Computed values

When Cu₃HgTe₄ (P4̄3m) is calculated with DFT (PBEsol), the atomic volume is 23.2 Å3/atom. When Co₄Cu₃Al (Cm) is calculated with DFT (PBEsol), the electronic DOS in a window of about ±0.2 eV centered on the Fermi energy is 0.996 states/eV per atom, the spin polarization ratio near the Fermi energy is -58.22 % and the highest spin magnetic moment among all atomic sites is 1.477 μ_B. As measured, CaZrO3 (orthorhombic perovskite, Pnma) has a refractive index of 2.05 (at 589 nm, least principal value). When CaZrO₃ (calcium zirconium trioxide) (Amm2) is calculated with HSE06+BSE, the binding energy of the lowest Q = 0 exciton is 0.637 eV, the EX (lowest bright state) is 5.040 eV, the R at 589 nm is 12.36 % and the refractive index n (λ = 589 nm) is 2.084. When YSbCu2Te4 (P2/m) is calculated with AM05, the enthalpy of formation is -0.43 eV per atom. When AgIn₃As₂Te₂ (P4̄m2) ([001]–[100] shear strain: +1.5%) is calculated with DFT (PBEsol), the ΔE vs. the undeformed cell is 0.514 meV/atom and the shear stress is 0.367 GPa. When HfZr2PtSe8 (P2/m) is calculated with rev-vdW-DF2 (remark: doubtful: the gap is so narrow that the bands may be inverted), the harmonic mean of the directional hole effective masses is 0.271 m0. When BaZnIn (P6̄m2) is calculated with PET-OMAD-S (machine-learned potential), the Voigt–Reuss–Hill shear modulus is 15.24 GPa, the VRH Young's modulus is 39.03 GPa, the relative total energy (C2/m phase taken as zero) is 39.61 meV/atom, the Voigt-Reuss-Hill Poisson ratio ν_VRH is 0.280, the speed of sound (longitudinal, polycrystalline) is 2.913 km/s and the polycrystalline transverse sound velocity is 1.609 km/s. We ran DFT (PBEsol) on Y₂C₃N₆ (C2/m) ((001) in-plane biaxial strain of +2.4%) and found that its ΔE vs. the undeformed cell is 6.812 meV/atom and its mean in-plane stress (negative in compression) is 3.704 GPa. When Mg₂Hg₂S₃Te (Pmmm) is calculated with DFT (PBEsol), the electronic DOS in a window of about ±0.2 eV centered on the Fermi energy is 0.196 states/eV per atom. As measured, unstrained Fe3Si (Fm-3m) has a volume of 11.24 Å³/atom (diffraction). When D03 triiron silicide (uniaxial [001] strain of +2.4%) is calculated with PET-OMat-S (machine-learned potential), the atomic volume is 10.9 Å3/atom. When BaPbF₆ (barium hexafluoroplumbate(IV)) (R3̄) is calculated with PET-MAD-S 1.6+D3(BJ) (machine-learned potential), the bulk modulus B0 is 45 GPa. When AgCuPdSn (Pmmm) is calculated with r2SCAN meta-GGA, the electronic DOS in a window of about ±0.2 eV centered on the Fermi energy is 0.342 states/eV per atom and the average band velocity magnitude at EF is 9.443 10⁵ m/s. We ran vdW-DF2 on TiNi₅As (P4/mmm) and found that its electronic DOS in a window of about ±0.2 eV centered on the Fermi energy is 0.475 states/eV per atom. When Ca₂CdO₂I₂ (C2/m) is calculated with HLE17, the electron band mass is 0.45 m0. We ran r2SCAN meta-GGA on CaLa₃Pt₂Si₂ (Cm) and found that its enthalpy of formation is -0.97 eV per atom. When BaHfAs2 (P63/mmc) is calculated with DFT-LDA, the atomic volume is 24.7 Å3/atom. When Ta₈NbV₅ (Pm) (uniaxial [100] strain of -3%, laterally clamped) is calculated with MACE-MPA-0 (machine-learned potential), the ΔE vs. the undeformed cell is 11.54 meV/atom and the uniaxial stress (tension positive) is -7.801 GPa. When MnIr₄Ge₆ (I4̄2m) is calculated with DFT (PBEsol) (remark: not the ground state), the polycrystalline transverse sound velocity is 2.510 km/s and the Debye temperature (elastic) is 325.1 K. When Ce₂HfN₂S₂ (I4/mmm) is calculated with rMS-RPBEl, the electronic DOS in a window of about ±0.2 eV centered on the Fermi energy is 1.171 states/eV per atom, the spin polarization ratio near the Fermi energy is 97.65 % and the highest spin magnetic moment among all atomic sites is 0.894 μ_B. We ran SevenNet-l3i5 (machine-learned potential) on GaSb₂Se (C2/m) (C2/m starting geometry) and found that its enthalpy of formation is -0.22 eV per atom. As measured, unstrained Fe2CoGe (F-43m) has a saturation moment per atom of 1.35 μB (polycrystal, 5 K, SQUID magnetometry at 5 T). We ran DFT (PBEsol) on inverse Heusler Fe₂CoGe (uniaxial [001] strain of -1%) and found that its net magnetization is 1.26 μB/atom. We ran HSE06 hybrid DFT on RbTlLi2Cd2Te4 (C222) and found that its electron band mass is 0.39 m0. We ran r2SCAN+D3(BJ) on C₂₀H₁₀N₄S₂ (P1̄) (at 1 GPa) and found that its lowest zone-centre optic mode frequency (negative when imaginary) is 27.56 cm^-1. When Cu₃Ag₂Sn (Amm2) is calculated with PET-OMAD-S (machine-learned potential), the atomic volume is 14.9 Å3/atom. We ran GFN1-xTB (tight binding) on TiMoS₃Se (R3m) (remark: doubtful: it relaxed to a cell whose proportions differ from the given one's by over 8%) and found that its atomic volume is 17.9 Å3/atom. When TeSeO₄ (Ima2) is calculated with DD-r2SCANH, the calculated direct band gap is 4.946 eV. We ran BEEF-vdW on Mo₂FeTe₄ (P1̄) (remark: doubtful: it includes the strain energy of another functional's geometry) and found that its enthalpy of formation is -0.19 eV per atom. When Y₃Pd₂Mg (P4/mmm) (in the Y₃Pd₂Al lattice) is calculated with optB86b-vdW, the electronic DOS in a window of about ±0.2 eV centered on the Fermi energy is 0.747 states/eV per atom. When TaS₂ (tantalum disulphide) (R3̄m) is calculated with HSE03, the calculated energy gap is 0.00 eV. When GeSi₃C₃ (R3m) is calculated with SevenNet-0 (machine-learned potential), the elastic constant C11 is 187.2 GPa, the elastic constant C12 is 100.0 GPa, the elastic constant C13 is 89.08 GPa, the elastic constant C33 is 187.3 GPa and the elastic constant C44 is -55.21 GPa. Measurements on BaLa2MnS5 (I4/mcm) find a volume of 24.61 Å³/atom (diffraction). We ran DFT (PBEsol) on BaLa₂MnS₅ (I4/mcm) (FM ordering) and found that its atomic volume is 23.3 Å3/atom. When YInSe3 (R3m) is calculated with HSE06+D3(BJ), the calculated energy gap is 1.53 eV.